Computed values

With PBEsol, we obtain for NbS (space group P-6m2) an average volume per atom of 15 Å^3/atom. In experiments on it, the volume is 15.55 Å³/atom (diffraction).

Calculations on Fe6N (space group P-31m, No. 162) with PBEsol+DMFT yield a maximum PM-phase persistent d-shell moment of 1.236 μB, a largest instantaneous d-shell magnetic moment of 2.158 μB and a m*/m_band of 2.916.

Calculations on delafossite ScAgO2 (space group R-3m, No. 166) with evGW@r2SCAN yield a computed minimum direct energy gap of 4.842 eV.

Calculations on Sb2Ga2SSe5 (space group Cm) with r2SCAN+D3(BJ) yield a computed minimum direct energy gap of 0.752 eV.

With N12, we obtain for NbTa3Zr2N2 (space group P4mm, No. 99) ((001) in-plane biaxial strain of +0.8%) a DOS near E_F (about ±0.2 eV) of 0.636 states/eV per atom.

Calculations on BiCaSeS (space group R3m, No. 160) with r2SCAN yield an average volume per atom of 26 Å^3/atom.

Calculations on KFr3BrCl3 (space group Amm2, No. 38) with PBEsol yield a median optical transition energy of 9.604 eV.

With PET-OMAD-S (machine-learned potential), we obtain for Zn2WTi5 (space group I4/mmm, No. 139) (remark: without LO-TO splitting) a top zone-centre optical mode of 248 cm-1.